Calculated properties

HfTaRe2 (space group Fm-3m, #225) by r2SCAN -> calculated band gap E_g 0.00 eV
Ag2InAlO4 (space group P-3m1, #164) by r2SCANh -> calculated band gap E_g 1.93 eV
CuCd2InS4 (space group I-4, #82) by r2SCAN -> calculated band gap E_g 0.62 eV
YCoB4 (space group Pbam, #55) by r2SCAN -> calculated band gap E_g 0.00 eV
Ba3Ho4O9 (space group R32, #155) by r2SCAN+rVV10 (remark: 4f levels left out) -> calculated band gap E_g 3.75 eV
wurtzite TlAs by HSE06 -> calculated band gap E_g 0.00 eV
K4GeSe4 (space group P-421c, #114) by HSE06 -> calculated band gap E_g 2.96 eV [measured: K4GeSe4 (cubic): band gap = 2.46 eV]
EuPd3B (space group Pm-3m) by r2SCAN -> calculated band gap E_g 0.00 eV
Mg3Al4Mo(HPO4)4(PO4)4·8H2O (space group P1, #1) by PBE0 -> calculated band gap E_g 3.45 eV
Ca2Ta2O7 (space group Fd-3m) by an optimally tuned hybrid with spin-orbit coupling -> calculated band gap E_g 4.65 eV
Mg2SnSiAs4 (space group I-4, #82) by G0W0 with spin-orbit coupling -> calculated band gap E_g 2.05 eV
Tl2BeCl4 (space group Pnma, #62) by HSE06 -> calculated band gap E_g 5.01 eV
La7YNb24O72 (space group P1, #1) by HSE06 -> calculated band gap E_g 3.42 eV
Rb16Li7CuAl8H48 (space group C2/m) by DD-r2SCANH with spin-orbit coupling -> calculated band gap E_g 4.23 eV
GaTeI (space group Pnnm) by HSE06 -> calculated band gap E_g 2.37 eV
Ba2SiSe4 (space group P21/m, #11) by HSE06 -> calculated band gap E_g 3.27 eV
manganese hexafluorosilicate (space group R-3, #148) by r2SCAN+U -> calculated band gap E_g 5.75 eV
HfZr2N4 (space group I-42d, #122) by HSE06 -> calculated band gap E_g 1.64 eV
double perovskite Ba2CoMoO6 by r2SCAN+U -> calculated band gap E_g 2.19 eV
Ba3ScBi3 (space group Cmce) by r2SCAN+rVV10 -> calculated band gap E_g 0.94 eV
Ag2GaBS4 (space group I-4, #82) by evGW0 -> calculated band gap E_g 3.06 eV
ordered ZrSe1.5S1.5 (space group Pm, #6) by HSE06+D3 -> calculated band gap E_g 1.10 eV
AgIn2AlSb2Te2 (space group P-4m2, #115) by r2SCAN+rVV10 -> calculated band gap E_g 0.47 eV
ordered Mg0.2Zn0.8Te (space group P3m1, #156) by HSE06 -> calculated band gap E_g 2.27 eV
yttrium digermanate (space group P-1, #2) by HSE06 -> calculated band gap E_g 5.65 eV
Ca4AsI5 (space group C2/m, #12) by HSE06 -> calculated band gap E_g 2.82 eV
full-Heusler Fe2TiSi by DD-r2SCANH -> calculated band gap E_g 1.13 eV [measured: Fe2TiSi (full Heusler L2_1, Fm-3m): band gap = 0.4 eV (film, 300 K, optical absorption)]
Ag8Cd15Al8ReO32 (space group P1) by HSE06 -> calculated band gap E_g 0.21 eV
BiGaTeO6 (space group P312) by HSE06 -> calculated band gap E_g 3.59 eV [measured: band gap = 3.49 eV (298 K, UV-vis diffuse reflectance)]
Nb3Cr3N (space group Fd-3m) by HSE06 -> calculated band gap E_g 0.00 eV
Ba3Ta6Si4O26 (space group P-62m) by HSE06 -> calculated band gap E_g 4.64 eV
SrRh2P2 (space group I4/mmm, #139) by r2SCAN -> calculated band gap E_g 0.00 eV